DFT (r2SCAN) gives monoclinic CoSr2TeSe5 (P21) a volume of 28 Å³ per atom.

DFT (r2SCAN) predicts that orthorhombic Mn7C (Cmmm) has a volume of 13 Å³ per atom.

r²SCAN+U gives tetragonal Ni2Mg4SiO8 (I4/mmm) a volume of 10 Å³ per atom.

r²SCAN+U gives monoclinic ScFeCaO4 (P21/m) a volume of 11 Å³ per atom.

r²SCAN+rVV10 gives triclinic Nb2Zn2Te5 (P1) a volume of 28 Å³ per atom.

r²SCAN+rVV10 gives triclinic K2NiC25NPF10 (P1) a volume of 13 Å³ per atom.

r²SCAN+rVV10 predicts that rhombohedral Sn2SrAs2 (R-3m) has a volume of 28 Å³ per atom. As measured, Sn2SrAs2 (R-3m) has a volume of 27.27 Å³/atom (diffraction).

DFT (r2SCAN) predicts that tetragonal Sn2AuNb (I4/mmm) has a volume of 20 Å³ per atom.

DFT (r2SCAN) predicts that Nb4Tc2O17 (P321) has a volume of 16 Å³ per atom.

DFT (r2SCAN) gives tetragonal In2Pt4Y (I4/mmm) a volume of 19 Å³ per atom.

r²SCAN+rVV10 gives orthorhombic Sn3TiSb5 (Pmmm) a volume of 27 Å³ per atom.

r²SCAN+rVV10 gives triclinic Bi2Ta2O (P1) a volume of 23 Å³ per atom.

DFT (r2SCAN) predicts that WMn5Al6Si6 (P4mm) has a volume of 12 Å³ per atom.

DFT (r2SCAN) gives orthorhombic Zn3Be4CuP5 (Imm2) a volume of 15 Å³ per atom.

r²SCAN+U predicts that La2MgNiO5 (P21/m) has a volume of 14 Å³ per atom.

DFT (r2SCAN) predicts that Co2Pd4P (P4/mmm) has a volume of 14 Å³ per atom.